[PBE+U] GdRh2As2 in P4/nmm: average volume per atom = 18 Å3/atom
[DFT-LDA] ordered Al0.75In0.25N in Pm-3m, -2% uniaxial deformation along [110]: average volume per atom = 9 Å3/atom
[PET-OMat-S+D3(BJ) (machine-learned potential)] SrGaGeH in P3m1, (10-10)-plane biaxial strain: +2%: average volume per atom = 19 Å3/atom
[SevenNet-0 (machine-learned potential)] Hf2Ni2Sn in P4/mbm: average volume per atom = 17 Å3/atom
[LAK] TiNbGe2 in Cmmm: average volume per atom = 17 Å3/atom
[GGA-PBE] cesium lead iodide dibromide in P4/mmm: average volume per atom = 46 Å3/atom
[MACE-MPA-0 (machine-learned potential)] Ca3Ag3PAs2 in P-6, (0001)-plane biaxial strain: -1.2%: average volume per atom = 21 Å3/atom
[GGA-PBEsol] antifluorite Mg2Ge in Fm-3m: average volume per atom = 21 Å3/atom
[r²SCAN] ordered Ba0.5Sr0.5Ti0.5Zr0.5O3 in Pmmm: average volume per atom = 13 Å3/atom
[r²SCAN] geversite (platinum diantimonide): average volume per atom = 23 Å3/atom [experimental value: volume = 22.28 Å³/atom (diffraction)]
[GGA-PBEsol] Cs2CuAlCl6 in Fm-3m: average volume per atom = 24 Å3/atom
[GGA-PBE] Mg4Cu3O7 in R-3m: average volume per atom = 10 Å3/atom
[rSCAN] cubic cadmium peroxide in Pa-3: average volume per atom = 13 Å3/atom
[GGA-PBE] zinc metastannate in C2/m, at 3 gigapascals: average volume per atom = 12 Å3/atom
[SevenNet-0 (machine-learned potential)] NaCl-type scandium phosphide: average volume per atom = 19 Å3/atom [experimental value: volume = 18.74 Å³/atom (diffraction)]
[SevenNet-0 (machine-learned potential)] L10 NiFe in P4/mmm, +1% uniaxial deformation along [100]: average volume per atom = 11 Å3/atom [experimental value: unstrained NiFe (P4/mmm): volume = 11.49 Å³/atom (diffraction)]
[GGA-PBEsol] HfRhGe in P-62m, (0001)-plane biaxial strain: +0.75%: average volume per atom = 16 Å3/atom
[PBE+U] CoMnSbO6 in P4_2nm: average volume per atom = 11 Å3/atom
[GGA-PBEsol] YAg2ScH8 in I-4: average volume per atom = 10 Å3/atom
[SCAN] SrSn2 in P6/mmm: average volume per atom = 33 Å3/atom
[PET-OMAD-S (machine-learned potential)] ordered Hf0.5Zr0.5O2 in Pmmn, (001)-plane biaxial strain: +0.75%: average volume per atom = 11 Å3/atom
[GGA-PBEsol] NiAs-type platinum monobismuthide in P6_3/mmc: average volume per atom = 23 Å3/atom [experimental value: volume = 22.13 Å³/atom (diffraction)]
[GGA-PBEsol] Ni2CuAl3 in Pm, (100)-plane biaxial strain: +0.75%: average volume per atom = 13 Å3/atom
[GGA-PBE] Cd5S4Se in I4/mmm: average volume per atom = 22 Å3/atom